DFT results

Ba2Sc2O5 (C2/m)
functional: DD-RSH-CAM
computed direct band gap: 6.824 eV

MgHfN2 (I41/amd, no. 141), +3.6% axial strain along [100] at fixed cross-section
functional: HSE06
computed direct band gap: 1.771 eV

RbNaLi2Te2 (P4mm, no. 99)
functional: WC
computed direct band gap: 1.903 eV

tungsten trioxide (Pnma, no. 62)
functional: HSE06
remark: doubtful
computed direct band gap: 1.711 eV
measured: WO3 (P21/c): smallest direct gap = 3.5 eV (direct optical gap, photoelectrochemical)

strontium chloride (P42/mnm, no. 136), lattice fixed to that of CaCl2
functional: HSE06
computed direct band gap: 7.125 eV
measured: unstrained SrCl2 (Fm-3m): band gap = 7.5 eV (Cl K and L2)

Sn2Pb2SSe3 (R3m, no. 160)
functional: HSE06
computed direct band gap: 0.393 eV
orientationally averaged effective hole mass (harmonic average): 0.129 m₀

Ba2STe (P4/mmm)
functional: HSE06
computed direct band gap: 2.552 eV

Zn2GeSiSbP3 (P1), on the lattice of Zn2SnSiSbP3
functional: TASK
computed direct band gap: 1.588 eV